Calculated properties

| compound | space group | system | method | remark | V/N [Å³ per atom] | measured |
|---|---|---|---|---|---|---|
| CsAuSe | Cmcm | +3.6% uniaxial strain along [100] | r²SCAN+D3(BJ) | - | 37 | unstrained CsAuSe (Cmcm): volume = 35.34 Å³/atom (diffraction) |
| Si2CGe | No. 8 | -1% equibiaxial strain in (010) | DFT-PBEsol | - | 15 | - |
| SnSiO4 | No. 65 | +2.4% equibiaxial strain in (001) | rigid-ion Morse (force field) | - | 10 | - |
| Li2GeMoO6 | No. 148 | - | optB88-vdW | - | 10 | - |
| alpha-Zn3P2 | P42/nmc | +0.8% biaxial strain in the (001) plane | PET-OMAD-S (machine-learned potential) | - | 18 | unstrained Zn3P2 (P42/nmc): volume = 18.59 Å³/atom (diffraction) |
| Sn5Si7 | P3m1 | - | GFN1-xTB (tight binding) | - | 26 | - |
| rutile GeO2 | - | +1% equibiaxial strain in (100) | rigid-ion Morse (force field) | - | 10 | unstrained GeO2 (P42/mnm): volume = 9.26 Å³/atom (diffraction) |
| SnSi2N4 | No. 11 | - | PET-OMAD-S (machine-learned potential) | - | 12 | - |
| SrNi2Bi2O8 | No. 148 | - | PBE+U | - | 14 | - |
| Cs4TiSnCl12 | No. 123 | P = 1 GPa | DFT-PBEsol | - | 28 | - |
| Ca2BiTaO6 | No. 87 | P = 5 GPa | DFT-PBE | - | 14 | - |
| Mo4S3Se5 | P3m1 | P3m1 order with 15% unlike pairs | PET-MAD-S 1.6+D3(BJ) (machine-learned potential) | - | 20 | - |
| TiAl2 | No. 65 | +1% uniaxial strain parallel to [010] | DFT (r2SCAN) | - | 16 | unstrained TiAl2 (Cmmm): volume = 16.09 Å³/atom (diffraction) |
| Cu2TeSe | No. 187 | -3% equibiaxial strain in (0001) | MACE-MPA-0 (machine-learned potential) | doubtful: it relaxed to a cell whose proportions differ from the given one's by over 8% | 19 | - |
| GeSc2Se2Te2 | No. 44 | P = 4 GPa | DFT-PBE | - | 25 | - |
| Ge7C | No. 156 | - | GFN1-xTB (tight binding) | - | 21 | - |
| Mo3NbS5Se3 | P3m1 | - | r²SCAN+D3(BJ) | - | 19 | - |
| Ba3SrTi2O8 | Amm2 | - | MACE-MPA-0 (machine-learned potential) | - | 15 | - |
| SnMoSSe3 | No. 156 | - | PBE+D3(BJ) | - | 21 | - |
| Ba2OsAlSe6 | No. 225 | - | DFT (r2SCAN) | - | 25 | - |
| Zn4S3Te | Cm | at 4 GPa | Stillinger-Weber (force field) | - | 21 | - |
| Ba3Al2Si2 | Immm | -3% biaxial strain in the (100) plane | DFT-PBE | - | 30 | unstrained Ba3Al2Si2 (Immm): volume = 29.86 Å³/atom (diffraction) |
| 2H-AgCoO2 | P63/mmc | - | SevenNet-0 (machine-learned potential) | - | 12 | - |
| In5P4As | No. 82 | P = 6 GPa | PBE+D3 | - | 24 | - |
| Se | No. 152 | +3% equibiaxial strain in (0001) | DFT (LDA) | - | 24 | unstrained Se (P3121): volume = 27.26 Å³/atom (diffraction) |
| BaTi2HfO6 | No. 123 | - | DFT-PBE | - | 12 | - |
| Ga3Al2As4Sb | No. 160 | - | GFN1-xTB (tight binding) | - | 24 | - |
| PdAs2O6 | No. 162 | - | DFT-PBEsol | - | 11 | - |
| δ-AuSn | - | - | PET-MAD-S 1.6 (machine-learned potential) | - | 23 | volume = 22.35 Å³/atom (diffraction) |
| marcasite-type RuP2 | No. 58 | - | DFT (r2SCAN) | - | 15 | volume = 14.42 Å³/atom (diffraction) |
| HfZrGe2O8 | No. 82 | -3% uniaxial strain parallel to [001] | DFT-PBEsol | - | 10 | - |
| ScInAlN3 | No. 99 | - | PET-OMat-S (machine-learned potential) | - | 11 | - |